- Mn2 Ta1 (#194): revPBE+D3 E_f -0.27 eV atom⁻¹ [lab value: formation enthalpy -43 kJ/mol (give or take 0.026, by direct synthesis calorimetry)]
- CuSe3Br (Pmna): r²SCAN0 bulk modulus B0 21 GPa
- KBH4 (P42/nmc): vdW-DF-cx volume per atom 12.1 Å3/atom [lab value: volume 12.01 Å³/atom (diffraction)]
- ZrNiSn half-Heusler: LAK calculated band gap 0.69 eV [lab value: band gap 0.66 eV (half-Heusler, single crystal, ARPES)]
- S4 Tl3 V1 (#217): r2SCAN calculated smallest direct gap 2.18 eV [lab value: optical gap 1.8 eV (optical transmittance edge)]
- monoclinic GeP: r²SCAN+D4 volume per atom 21.5 Å3/atom [lab value: volume 20.75 Å³/atom (90 K, diffraction)]
- ZnAl2O4 spinel (#227): revPBE high-frequency dielectric constant ε∞ 3.49
- tetragonal BiOI: PBE cell parameter a 4.031 angstrom, lattice parameter c 10.391 angstrom [lab value: a = 4.018, c = 9.168 Å (tetragonal)]
- B4 Fe3 Gd1 O12 (#155): r²SCAN0 (remark: in its own antiferromagnetic order) total magnetic moment per atom 0.00 μB per atom
- cementite (Fe3C) (#62): vdW-DF-cx m_spin(Fe) 1.79 μB
- tephroite (Mn2SiO4): r²SCANh bulk modulus B0 133 GPa [lab value: bulk modulus 129 GPa]
- rutile-type FeF2: optB86b-vdW (remark: in its own antiferromagnetic order) total magnetic moment per atom 0.00 μB per atom [lab value: FeF2 (amorphous): saturation moment per atom 1.3 μB (film, approximate; saturated at high field, below 21 K, magnetization)]